DFT results

CsKCl (P4/nmm, #129) by r²SCAN+rVV10 → mean atomic volume 51.5 Å³/atom
ZrTiCuAs (P4/nmm, #129) by r²SCAN → mean atomic volume 17.0 Å³/atom
calcium perchlorate (Ca(ClO4)2) (I-4m2, #119) by r²SCAN → mean atomic volume 13.6 Å³/atom [expt.: Ca(ClO4)2 (Pbca): volume = 13.46 Å³/atom (295 K, diffraction)]
RbKLaNbO5 (P4/nmm, #129) by r²SCAN → mean atomic volume 17.4 Å³/atom
Sc2TiRh5Al2 (R-3m) by r²SCAN → mean atomic volume 14.8 Å³/atom
dichromium pentafluoride (Cr2F5) (P-1, #2) by r²SCAN+U → mean atomic volume 14.1 Å³/atom [expt.: Cr2F5 (C2/c): volume = 12.85 Å³/atom (diffraction)]
CsRhHgAs (P4/nmm) by r²SCAN → mean atomic volume 29.3 Å³/atom
Tl4HgSeS2 (C2/m) by r²SCAN+rVV10 → mean atomic volume 29.5 Å³/atom
V2CrB2P2 (P63/mmc, #194) by r²SCAN → mean atomic volume 10.5 Å³/atom
Ca3MnAgBi3 (Cc) by r²SCAN+rVV10 → mean atomic volume 28.4 Å³/atom
SrRh2As2 (P21/c, #14) by r²SCAN → mean atomic volume 20.2 Å³/atom
Cu2MnP2O7 (C2/c) by r²SCAN+U → mean atomic volume 12.0 Å³/atom
GdTa2Ge2 (I4/mmm, #139) by r²SCAN → mean atomic volume 19.6 Å³/atom
KCo2Ga4 (I4/mmm, #139) by r²SCAN → mean atomic volume 19.1 Å³/atom
BaTi2O5 (C2) by r²SCAN → mean atomic volume 12.8 Å³/atom [expt.: volume = 12.70 Å³/atom (293 K, diffraction)]
zinc(II) sulfate (ZnSO4) (I-4, #82) by HSE06 → mean atomic volume 15.8 Å³/atom [expt.: ZnSO4 (Pnma): volume = 11.55 Å³/atom (diffraction)]
Li4MoO5 (I4, #79) by r²SCANh → mean atomic volume 8.8 Å³/atom [expt.: Li4MoO5 (P-1): volume = 8.91 Å³/atom (diffraction)]
Zr2Pd2Sn (P42/mnm, #136) by r²SCAN → mean atomic volume 19.2 Å³/atom
K4TlI5 (I4/m, #87) by r²SCAN+rVV10 → mean atomic volume 42.8 Å³/atom
CrVF5 (C2/c, #15) by r²SCAN+U+rVV10 → mean atomic volume 12.1 Å³/atom
RbEuAs2O7 (R3) by r²SCAN → mean atomic volume 18.4 Å³/atom
UHf4N5 (I4/m, #87) by r²SCAN → mean atomic volume 12.2 Å³/atom
Na2Cu2TiSe4 (Cm, #8) by PBE → mean atomic volume 23.6 Å³/atom
VMnP2 (Pmn21) by r²SCAN → mean atomic volume 13.9 Å³/atom